Q: What does GFN1-xTB (tight binding) give for a 2D sheet of PtSe2 (uniaxial strain of -1.2% in the sheet plane, transverse to the shortest primitive vector)?
A: The harmonic mean of the directional hole effective masses is 1.749 m0, the strain-induced change in total energy is 0.832 meV per atom and the σ2D (uniaxial, tensile positive) is -0.556 N/m.

Task: estimate the PBEsol+SOC result for fcc Al.
Answer: near-Fermi-level density of states (DOS, window half-width ≈ 0.2 eV) 0.400 states/eV per atom and mean Fermi speed 15.02 10⁵ m/s

Q: What does PBE+D3(BJ) give for orthorhombic CdSn3O4 (Pmm2, #25) (3 GPa)?
A: The volume is 16.0 A^3/atom.

Q: What does PET-OMAD-S (machine-learned potential) give for L10 PtZn (P4/mmm, #123)?
A: The Hill-averaged shear modulus GH is 67.16 GPa, the Young's modulus (Voigt–Reuss–Hill average) is 179.9 GPa, the elastic stiffness coefficient c11 is 301.7 GPa, the elastic stiffness coefficient c12 is 113.5 GPa, the elastic stiffness coefficient c13 is 155.9 GPa and the elastic stiffness coefficient c33 is 230.6 GPa.

Task: estimate the r²SCAN result for cubic NaLaSn2O6 (Fm-3m, #225).
Answer: cell length a 8.064 Å, theoretical density 6.275 g/cm3, mean NN distance 2.183 Å, minimum first-shell distance around Na 2.851 Å and longest Na–X distance (X = first-shell neighbor) 2.851 Å

Task: estimate the GGA-PBEsol result for Pb3Ti2SnO9 (Pm) (+2.25% biaxial strain in the (001) plane).
Answer: computed direct band gap 2.160 eV

Q: What does GGA-PBE give for tetragonal Mn3Zn2Al (P4/mmm, #123)?
A: The volume is 13.5 A^3/atom.

Task: estimate the rVV10 result for cubic perovskite PbSnO3 (Pm-3m, #221).
Answer: volume 14.1 A^3/atom
When PbSnO3 (Fd-3m) is measured, the volume is 15.39 Å³/atom (diffraction).